In the lab, Ga2Se3 (Cc) shows a band gap of 1.98 eV (β, 300 K, electrical).
Q: What does DFT (LDA) give for β-digallium triselenide [Cc]?
A: The calculated min. direct gap is 0.877 eV.

Q: What does DFT-HSE06 give for Ca4ClIN2 [P-6m2] (at a pressure of 2 GPa)?
A: The calculated min. direct gap is 3.612 eV.

Experimentally, unstrained In0.75Ga0.25As (alloy, F-43m) has a band gap of 0.57 eV (12 K, band-to-band photoluminescence peak).
Q: What does DFT-HSE06 give for As4GaIn3 [P-4m2] (+1.5% equibiaxial strain in (110))?
A: The calculated min. direct gap is 0.362 eV.

Q: What does DFT-HSE06 give for CdMgSe2 [R3m] (-3.6% [0001] uniaxial strain)?
A: The calculated min. direct gap is 2.296 eV, the ΔE vs. the undeformed cell is 7.313 meV per atom and the uniaxial stress σ (positive in tension) is -2.158 GPa.